First-principles data

At the LDA level, B20 cobalt monosilicide shows a shear modulus of 133 GPa and a Young's modulus of 340 GPa.
Measurements on TiSi2 (Fddd) find a shear modulus of 116.9 GPa (single crystal, Hill average of Nakamura's measured elastic constants) and a Young's modulus of 278.1 GPa (single crystal, Hill average of Nakamura's measured elastic constants). At the PBEsol level, C54-titanium disilicide shows a shear modulus of 121 GPa and a Young's modulus of 288 GPa.
According to r²SCAN+rVV10, Li2Mo3S4 (P1) has a shear modulus of 38 GPa and a Young's modulus of 98 GPa.
According to r²SCAN+rVV10, CoFe6Si (R3m, #160) has a shear modulus of 87 GPa and a Young's modulus of 226 GPa.
According to r²SCAN+U+rVV10, Ca2NiTeO6 (P21/c) has a shear modulus of 75 GPa and a Young's modulus of 194 GPa.
At the r²SCAN+rVV10 level, CoZr2P (P21/m, #11) shows a shear modulus of 89 GPa and a Young's modulus of 223 GPa.
At the r²SCAN+U level, GaMoO4 (I41md) shows a shear modulus of 105 GPa and a Young's modulus of 271 GPa.
According to r2SCAN, GaFe3B (C2/m, #12) has a shear modulus of 78 GPa and a Young's modulus of 202 GPa.
According to r²SCAN+U, MnTm2Ge4O12 (Cmme, #67) has a shear modulus of 63 GPa and a Young's modulus of 164 GPa.
At the r2SCAN level, NaIrO2 (R-3m) shows a shear modulus of 73 GPa and a Young's modulus of 186 GPa.
According to r2SCAN, Hf6ON (R-3, #148) has a shear modulus of 89 GPa and a Young's modulus of 225 GPa.
According to r²SCAN+U, Fe3Mg4CaP16O48 (P-1, #2) has a shear modulus of 40 GPa and a Young's modulus of 100 GPa.
According to r²SCAN+U+rVV10, MnCaCl4 (P2/c, #13) has a shear modulus of 15 GPa and a Young's modulus of 41 GPa.
According to r2SCAN, Mg23Sr6 (Fm-3m, #225) has a shear modulus of 18 GPa and a Young's modulus of 46 GPa.
At the r2SCAN level, Al3RuHf2 (P63/mmc, #194) shows a shear modulus of 101 GPa and a Young's modulus of 249 GPa.
At the r2SCAN level, CsBe4B3O9 (Pnma, #62) shows a shear modulus of 53 GPa and a Young's modulus of 130 GPa.
At the r²SCAN+rVV10 level, Sc5Sb4S (I4/mmm, #139) shows a shear modulus of 45 GPa and a Young's modulus of 114 GPa.
At the r²SCAN+rVV10 level, ZnCd3Se4 (P-43m, #215) shows a shear modulus of 17 GPa and a Young's modulus of 47 GPa.
According to r2SCAN, Nb6PtAu (Pm-3) has a shear modulus of 81 GPa and a Young's modulus of 215 GPa.
According to r²SCAN+U+rVV10, MoScO2 (C2/c, #15) has a shear modulus of 64 GPa and a Young's modulus of 168 GPa.
According to r2SCAN, InMo24Si7 (Im-3, #204) has a shear modulus of 136 GPa and a Young's modulus of 347 GPa.
According to r2SCAN, Sc2GeN (P63/mmc, #194) has a shear modulus of 88 GPa and a Young's modulus of 216 GPa.
At the r2SCAN level, Ir3Fe13 (P4/mmm, #123) shows a shear modulus of 93 GPa and a Young's modulus of 242 GPa.
At the r2SCAN level, AlCr4 (I4/mmm, #139) shows a shear modulus of 119 GPa and a Young's modulus of 263 GPa.